## cubic SrTiO3, uniaxial strain ε = +1.5% along [111]
HSE06 hybrid DFT results
calculated electronic band gap: 3.4 eV
experimental value: unstrained SrTiO3 (cubic perovskite, Pm-3m): band gap = 3.2 eV

## BaSnGe3O9 (P-6c2), +2.4% (10-10) biaxial strain
GGA-PBEsol results
CBM effective mass: 0.37 m_0

## Bi4AsO4Br (C2/m), uniaxial strain ε = -1% along [100]
GGA-PBE results
unit-cell parameter a: 12.80 Å
lattice constant b: 3.936 Å
unit-cell edge length c: 8.160 Å
theoretical density: 8.777 g/cm^3
average nearest-neighbor distance ⟨dNN⟩: 2.435 Å
shortest Br nearest-neighbour distance: 3.353 Å

## ZrPtS2Se2 (P2/m)
PBE+D3(BJ) results
remark: doubtful
CBM effective mass: 0.47 m_0

## zinc-blende GaAs (F-43m), +1.2% (110) biaxial strain
PET-MAD-S 1.6 (machine-learned potential) results
strain-induced change in total energy: 2.727 meV/atom
half-trace of the in-plane stress tensor (compression negative): 1.597 GPa

## CdHgSTe (P3m1), -0.5% uniaxial strain along [0001]
GGA-PBE results
remark: without LO-TO splitting
top zone-centre optical mode: 243 cm-1

## tetragonal MgF2
GGA-PBEsol results
cell volume per atom: 11 Å³/atom
experimental value: volume = 10.88 Å³/atom (diffraction)

## ordered WS0.75Se0.5Te0.75 (Pm), +3% (001) biaxial strain
r2SCAN+rVV10 results
unit-cell parameter a: 6.154 Å
lattice constant b: 3.407 Å
unit-cell edge length c: 13.61 Å
theoretical density: 7.988 g/cm^3
average nearest-neighbor distance ⟨dNN⟩: 2.554 Å
shortest Se nearest-neighbour distance: 2.514 Å